First-principles data

At the DFT (r2SCAN) level, the (11-20) surface of In2Ga2As3Sb (R3m) (8.5 Å film) shows a calculated E_g of 1.26 eV.
According to HSE06@PBE, a sheet of Cd3HgCl5Br3 (Cm) (2 layers) (remark: doubtful) has an electron affinity χ of 4.49 eV.
At the DFT-LDA level, a sheet of Ge4SeS3 shows a mixing energy relative to isostructural GeSe and GeS sheets of 5.047 meV atom⁻¹.
At the DFT-LDA level, GaP (R-3m) shows a cell volume per atom of 19.7 Å³ per atom. In the lab, GaP (F-43m) shows a volume of 20.24 Å³/atom (diffraction).
According to DFT (PBEsol), a neutral vacant O site (3-fold site) in fergusonite YNbO4 (C2/c) (24-atom cell, from the pure elements) has a formation energy E_f of 6.20 eV.
At the PBE+D3(BJ) level, a sheet of Ta2PdSe6 (C2/m) (1 layer) shows a cleavage energy E_cl of 0.53 J/m^2.
According to DFT (r2SCAN), the (11-20) surface of Al2PSb (R3m) (4.1 Å film) has an electron affinity χ of 3.61 eV.
According to DFT (PBE), Se (Cmmm) has a crystallographic density D_x of 5.780 g/cm³, an avg. NN distance r_NN of 2.821 Å and a mean Se–neighbor distance (6 nearest neighbors) of 2.831 Å. Measurements on Se (hexagonal, P3121) find a density of 4.8 g/cm³ (300 K).